DFT (PBE) predicts that the dhcp La(0001) surface (15.2 Å film) has a work function of 3.13 eV. As measured, La (α, hexagonal, P63/mmc) has a work function of 3.5 eV. DFT (PBEsol) gives the orthorhombic TaNbAsP(010) surface (#44) (3.4 Å film) a work function of 4.98 eV. DFT (PBE) gives an ultrathin sheet of monoclinic HfZrSe2Te2 (#12) (1 layer) a work function of 4.85 eV. DFT (PBEsol) predicts that the alpha-MoGe2(100) surface (9.5 Å film) has a work function of 4.84 eV. rev-vdW-DF2 gives the (010) surface of Nb2As3P (Cm) (10.0 Å film) a work function of 4.61 eV. rev-vdW-DF2 gives the 3C-Ag(110) surface (8.6 Å film) a work function of 4.51 eV. In experiments on the (110) surface of Ag (Fm-3m), the work function is 4.14 eV (single crystal, (110) face, photoelectric threshold in UHV). DFT-LDA gives the face-centered cubic In(110) surface (9.8 Å film) a work function of 4.09 eV. In the lab, In (I4/mmm) shows a work function of 4.16 eV. DFT (PBE) gives the orthorhombic MoCr2Ge6(001) surface (#21) (13.4 Å film) (remark: doubtful) a work function of 4.44 eV. DFT (PBEsol) predicts that the rhombohedral Ba2N(11-20) surface (#166) (10.1 Å film) has a work function of 0.46 eV. DFT (r2SCAN) gives the (11-20) surface of SrCu2Ga (R-3m) (8.4 Å film) a work function of 3.62 eV. DFT (r2SCAN) predicts that I on the S site (IS) in a sheet of WSSe (1 in 12) (remark: doubtful) has a work function of 3.59 eV. DFT (PBE) gives the B27-TiB(001) surface (6.8 Å film) a work function of 3.32 eV. DFT (PBEsol) predicts that the hexagonal ZrBeSi(11-20) surface (#194) (9.3 Å film) has a work function of 4.45 eV. DFT (PBE) gives the rhombohedral VNbC2(10-10) surface (#166) (5.3 Å film) a work function of 4.16 eV. DFT (PBE) gives a film, in (110) orientation, of CoGa (about 12 Å thick) a work function of 4.82 eV. DFT (PBEsol) predicts that the orthorhombic W3Ag(010) surface (#65) (8.8 Å film) has a work function of 4.84 eV. DFT (PBEsol) gives the (11-20) surface of MgFeO2 (R-3m) (4.4 Å film) a work function of 3.23 eV. DFT (PBE) predicts that the monoclinic VMoPt4(100) surface (#12) (16.8 Å film) has a work function of 5.35 eV. DFT-LDA gives the γ-TiCu(001) surface (5.8 Å film) a work function of 3.55 eV. DFT (PBE) gives the MnP-type NiSi(001) surface (#62) (11.0 Å film) a work function of 4.50 eV. Experiment gives NiSi (Pnma) a work function of 4.84 eV. DFT (PBE) predicts that the CrB-type CaSi(001) surface (#63) (7.7 Å film) has a work function of 3.45 eV. DFT (PBE) gives the tetragonal MgHg2(001) surface (#139) (8.8 Å film) a work function of 4.13 eV. WC gives a film, in (010) orientation, of FeB (about 7 Å thick) a work function of 4.74 eV. PW91 gives the rhombohedral CrTaC2(10-10) surface (#166) (4.4 Å film) a work function of 3.89 eV.